Calculated properties

When unstrained Ti2O3 (R-3c) is measured, the volume is 10.44 Å³/atom (diffraction). r²SCAN predicts that corundum-type Ti2O3 (R-3c) (+3% uniaxial strain along [1-100]) has a cell volume per atom of 10.5 A^3/atom.

r²SCAN gives Hf₂CuAs₄ (P-4m2) a cell volume per atom of 18.2 A^3/atom.

SevenNet-0 (machine-learned potential) gives Co4Pd5 (I4/mmm) a cell volume per atom of 13.8 A^3/atom.

r²SCAN predicts that Cr₆GaGe (Pm-3) (-1.2% biaxial strain in the (001) plane) has a cell volume per atom of 11.5 A^3/atom.

GGA-PBEsol gives NiNbO3 (R-3c) a cell volume per atom of 10.8 A^3/atom.

r²SCAN predicts that rhombohedral BiAlO₃ has a cell volume per atom of 11.1 A^3/atom.

r²SCAN gives Au₂CdGeS₄ (Pmn2₁) (-1.6% biaxial strain in the (100) plane) a cell volume per atom of 22.9 A^3/atom.

In the lab, AuCl3 (P21/c) at ambient pressure shows a volume of 26.81 Å³/atom (diffraction). r2SCAN+D3(BJ) gives AuCl3 (P21/c) (at 1 GPa) a cell volume per atom of 24.3 A^3/atom.

OFR2 gives SrCuSb₂ (P4/nmm) a cell volume per atom of 25.6 A^3/atom.

PET-OMat-S (machine-learned potential) predicts that AgCuAu₃Sn₃ (P3m1) (-1.5% biaxial strain in the (10-10) plane) has a cell volume per atom of 21.8 A^3/atom.

r²SCAN gives WTiCrC₃ (P3m1) a cell volume per atom of 9.8 A^3/atom.

AM05 predicts that AgCu₃Al₆ (P3m1) has a cell volume per atom of 15.2 A^3/atom.

GGA-PBEsol gives CrW₃C₂N₂ (P-6m2) a cell volume per atom of 9.7 A^3/atom.

GGA-PBEsol predicts that ZrIrCo (Imma) (-0.5% biaxial strain in the (010) plane) has a cell volume per atom of 14.7 A^3/atom.

r²SCAN gives Gd2NBi (P4/nmm) a cell volume per atom of 24.2 A^3/atom.

GGA-PBEsol gives LiP₃O₈ (C2/m) a cell volume per atom of 11.5 A^3/atom.

GGA-PBEsol gives MnGaSbS (R3m) (remark: not the ground state) a cell volume per atom of 24.7 A^3/atom.

GFN1-xTB (tight binding) predicts that CuAu-ordered InGaP2 (P-4m2) (+2.4% biaxial strain in the (001) plane) has a cell volume per atom of 24.5 A^3/atom.

GGA-PBEsol predicts that Pb₃ZrHf₂O₉ (Cm) has a cell volume per atom of 14.2 A^3/atom.

r2SCAN+SOC predicts that HfPd₂In (P4/mmm) (-1.5% uniaxial strain along [100]) has a cell volume per atom of 18.0 A^3/atom.

Experimentally, BaBiO3 (C2/m) at ambient pressure has a volume of 16.35 Å³/atom (diffraction). GGA-PBEsol gives monoclinic barium bismuthate (C2/m) (at 12 GPa) a cell volume per atom of 15.0 A^3/atom.

r²SCAN gives ZnGaF₅ (Immm) (-3% uniaxial strain along [100]) a cell volume per atom of 12.3 A^3/atom.

As measured, Y3Si5N9O (Pbcm) has a volume of 11.82 Å³/atom (150 K, diffraction). GGA-PBEsol gives Y₃Si₅N₉O (Pbcm) a cell volume per atom of 11.8 A^3/atom.

BEEF-vdW predicts that Bi₄Se₃Te₃ (R3m) (+0.8% uniaxial strain along [11-20]) has a cell volume per atom of 34.4 A^3/atom.

r²SCAN predicts that OsNi₆Cu (P4/mmm) has a cell volume per atom of 11.0 A^3/atom.

Measurements on NaH2PO4 (P21/c) find a volume of 11.51 Å³/atom (diffraction). HSE predicts that sodium dihydrogen phosphate (Fdd2) has a cell volume per atom of 10.2 A^3/atom.

TM predicts that Mg₄BC (P-3m1) (P-3m1 order with 100% unlike pairs) has a cell volume per atom of 14.5 A^3/atom.

OFR2 predicts that Co₂NiGa₃ (P4/mmm) (-1.5% biaxial strain in the (001) plane) has a cell volume per atom of 11.5 A^3/atom.

r²SCAN predicts that ZrCrGe (I4/mmm) (remark: not the ground state; doubtful) has a cell volume per atom of 16.2 A^3/atom.

LAK predicts that Ti₄AlSn (P-6m2) has a cell volume per atom of 17.9 A^3/atom.

PET-OMAD-S (machine-learned potential) predicts that ScZr2NbC4 (P2/m) has a cell volume per atom of 12.1 A^3/atom.

r2SCAN+D4 gives BaLa₅Te₈ (I-4) a cell volume per atom of 33.4 A^3/atom.